Formula & Space group & System & experimental value & Functional & Remark & Result \\
\hline
Ba$_{4}$SbBr$_{5}$ & C2/m, no. 12 & Se-for-Br substitution (3-fold site), 1 in every 15 substituted & - & RS-DDH & doubtful & theoretical largest energy gap near the Fermi level 1.552 eV \\
Zn2SnSiO6 & C2 & Bi substituting for Sn, 1 in 4 & - & SCAN0 & doubtful & theoretical largest energy gap near the Fermi level 2.287 eV \\
AuKRbAs & Ama2, no. 40 & - & - & HSE & - & theoretical largest energy gap near the Fermi level 1.589 eV; theoretical HOMO-LUMO energy gap ΔE$_{HL}$ 1.589 eV \\
orthorhombic MgSiN$_{2}$ & - & B-for-Si substitution, 1 in every 8 substituted & undoped MgSiN2 (Pna21): band gap 5.6 eV (X-ray emission and absorption) & HISS & - & theoretical largest energy gap near the Fermi level 4.743 eV; theoretical HOMO-LUMO energy gap ΔE$_{HL}$ 1.242 eV; total spin magnetic moment of the cell 1 μB; largest local magnetic moment (spin contribution) 0.459 μB \\
Ca2Nb2O7 & Fd-3m & - & Ca2Nb2O7 (phase not stated): band gap 4.3 eV (powder) & DD-RSH-CAM & - & theoretical largest energy gap near the Fermi level 3.762 eV; theoretical HOMO-LUMO energy gap ΔE$_{HL}$ 3.762 eV \\
RbScTl2I6 & R3 & neutral I vacancy (site 2 of 2), 30-atom cell & - & r²SCAN & - & theoretical largest energy gap near the Fermi level 2.587 eV; theoretical HOMO-LUMO energy gap ΔE$_{HL}$ 0.000 eV \\
LiHSe & Cc, no. 9 & neutral Se self-interstitial, 72-atom supercell & - & MN15 & - & theoretical largest energy gap near the Fermi level 4.960 eV; theoretical HOMO-LUMO energy gap ΔE$_{HL}$ 4.960 eV \\
InAl2B3N6 & Cm & neutral B interstitial, 36-atom cell & - & HSE & - & theoretical largest energy gap near the Fermi level 1.124 eV; theoretical HOMO-LUMO energy gap ΔE$_{HL}$ 0.291 eV; total spin magnetic moment of the cell 1 μB; largest local magnetic moment (spin contribution) 0.165 μB \\
wolframite-type WZnO$_{4}$ & - & Ca-for-Zn substitution, 1 in every 4 substituted & - & r2SCAN+D3(BJ) & - & theoretical largest energy gap near the Fermi level 3.622 eV; theoretical HOMO-LUMO energy gap ΔE$_{HL}$ 3.622 eV \\
Sn$_{2}$PbCaO$_{6}$ & Amm2, no. 38 & neutral Pb-on-Sn antisite defect, 30-atom supercell & - & DD-r2SCANH & - & theoretical largest energy gap near the Fermi level 3.685 eV; theoretical HOMO-LUMO energy gap ΔE$_{HL}$ 3.685 eV \\
HfO$_{2}$ & Pbcn, no. 60 & - & HfO2 (phase not stated): band gap 5.8 eV (approximate) & HSE & - & theoretical largest energy gap near the Fermi level 6.401 eV; theoretical HOMO-LUMO energy gap ΔE$_{HL}$ 6.401 eV \\
ordered GaP$_{0.125}$As$_{0.875}$ & Cmm2, no. 35 & neutral missing Ga atom (site 3 of 4), 32-atom supercell & - & r²SCAN & - & theoretical largest energy gap near the Fermi level 1.060 eV; theoretical HOMO-LUMO energy gap ΔE$_{HL}$ 0.000 eV \\
TiMgSiO$_{5}$ & P1, no. 1 & Cu-for-Mg substitution (site 2 of 2), 1 in every 4 substituted & - & vdW-DF-C09 & - & theoretical largest energy gap near the Fermi level 1.586 eV; theoretical HOMO-LUMO energy gap ΔE$_{HL}$ 0.765 eV \\
YAgZrS4 & Imma & neutral H interstitial, 28-atom cell & - & HSE & - & theoretical largest energy gap near the Fermi level 1.474 eV; theoretical HOMO-LUMO energy gap ΔE$_{HL}$ 0.000 eV \\
BiCa$_{4}$Te$_{2}$Br & I4/mmm, no. 139 & Sb-for-Te substitution, 1 in every 10 substituted & - & DD-r2SCANH & doubtful: the k-mesh, or the interpolation on it, may be too coarse & theoretical largest energy gap near the Fermi level 1.535 eV; total spin magnetic moment of the cell 1 μB; largest local magnetic moment (spin contribution) 0.142 μB \\
Mg2HgTe3 & Cc & Ag substituting for Mg (site 1 of 2), 8.33% Ag & - & revTPSS & - & theoretical largest energy gap near the Fermi level 1.266 eV; theoretical HOMO-LUMO energy gap ΔE$_{HL}$ 0.000 eV \\
NbBr$_{2}$I$_{2}$ & Immm, no. 71 & Se-for-Br substitution, 1 in every 12 substituted & - & HSE06+D3(BJ) & - & theoretical largest energy gap near the Fermi level 1.541 eV; theoretical HOMO-LUMO energy gap ΔE$_{HL}$ 1.541 eV; total spin magnetic moment of the cell 1 μB; largest local magnetic moment (spin contribution) 0.660 μB \\
Sc3AlN4 & Pmmm & - & - & HSE & - & theoretical largest energy gap near the Fermi level 1.346 eV; theoretical HOMO-LUMO energy gap ΔE$_{HL}$ 1.346 eV \\
Ba$_{4}$PBiO & I4mm, no. 107 & - & - & B3PW91 & - & theoretical largest energy gap near the Fermi level 1.607 eV; theoretical HOMO-LUMO energy gap ΔE$_{HL}$ 1.607 eV \\
Fr2MoOCl5 & I4mm & - & - & HSE & - & theoretical largest energy gap near the Fermi level 2.691 eV; theoretical HOMO-LUMO energy gap ΔE$_{HL}$ 2.691 eV; largest local magnetic moment (spin contribution) 0.499 μB \\
Hg3ZrSe2Cl6 & P21/c & Ga substituting for Hg (site 1 of 2), 16.7% Ga & - & HSE06+D3(BJ) & doubtful: a hybrid seldom loses a moment, so this one has probably kept a false state from its start & theoretical largest energy gap near the Fermi level 2.505 eV; theoretical HOMO-LUMO energy gap ΔE$_{HL}$ 0.000 eV; total spin magnetic moment of the cell 0.000 μB; largest local magnetic moment (spin contribution) 0.000 μB \\
V$_{2}$Nb$_{2}$SrO$_{11}$ & Cm, no. 8 & Sn-for-vanadium substitution (site 1 of 2), 1 in every 4 substituted & undoped V2Nb2SrO11 (Cm): band gap 2.01 eV (powder, UV-vis diffuse reflectance) & HSE & - & theoretical largest energy gap near the Fermi level 2.090 eV; theoretical HOMO-LUMO energy gap ΔE$_{HL}$ 2.090 eV; total spin magnetic moment of the cell 1 μB; largest local magnetic moment (spin contribution) 0.854 μB \\
CsRbK2Cl4 & P2/m & neutral Rb vacancy, 32-atom cell & - & r2SCAN+rVV10 & - & theoretical largest energy gap near the Fermi level 5.530 eV; theoretical HOMO-LUMO energy gap ΔE$_{HL}$ 0.000 eV \\
TlYGeBr$_{6}$ & P312, no. 149 & neutral Tl self-interstitial, 27-atom supercell & - & HSE & - & theoretical largest energy gap near the Fermi level 3.131 eV; total spin magnetic moment of the cell 1 μB; largest local magnetic moment (spin contribution) 0.259 μB \\
BaTiO3 & Amm2 & Ir substituting for Ti, 25% Ir & undoped BaTiO3 (P4mm): band gap 3.4 eV (bulk) & DFT-LDA & - & theoretical largest energy gap near the Fermi level 1.794 eV; theoretical HOMO-LUMO energy gap ΔE$_{HL}$ 0.000 eV \\
Au4Hf2ZrSn4 & Fmm2 & - & - & HSE & - & theoretical largest energy gap near the Fermi level 0.626 eV; theoretical HOMO-LUMO energy gap ΔE$_{HL}$ 0.626 eV \\
SnVBaF$_{6}$ & P1, no. 1 & neutral Sn self-interstitial, 27-atom supercell & - & DSH & doubtful & theoretical largest energy gap near the Fermi level 2.330 eV \\
RbHSeO$_{4}$ & P1, no. 1 & neutral missing O atom (site 3 of 12), 42-atom supercell & - & HSE & - & theoretical largest energy gap near the Fermi level 4.601 eV; theoretical HOMO-LUMO energy gap ΔE$_{HL}$ 4.601 eV \\
Zn$_{4}$Cd$_{2}$MgTe$_{7}$ & R3m, no. 160 & - & - & HSE & - & theoretical largest energy gap near the Fermi level 1.747 eV; theoretical HOMO-LUMO energy gap ΔE$_{HL}$ 1.747 eV \\
Ni$_{3}$Cs$_{2}$S$_{4}$ & P6$_{3}$/mmc, no. 194 & As-for-S substitution (site 1 of 2), 1 in every 16 substituted & - & HSE & - & theoretical largest energy gap near the Fermi level 1.006 eV; theoretical HOMO-LUMO energy gap ΔE$_{HL}$ 0.000 eV; total spin magnetic moment of the cell 1 μB; largest local magnetic moment (spin contribution) 0.204 μB \\
scheelite-type CaSeO$_{4}$ & - & neutral missing Se atom, 24-atom supercell & - & GGA-PBEsol & - & theoretical largest energy gap near the Fermi level 1.345 eV; theoretical HOMO-LUMO energy gap ΔE$_{HL}$ 0.155 eV \\
TiGe$_{3}$O$_{8}$ & Pmmm, no. 47 & Al-for-Ge substitution (site 2 of 3), 1 in every 9 substituted & - & DFT-LDA & - & theoretical largest energy gap near the Fermi level 1.126 eV; theoretical HOMO-LUMO energy gap ΔE$_{HL}$ 0.000 eV \\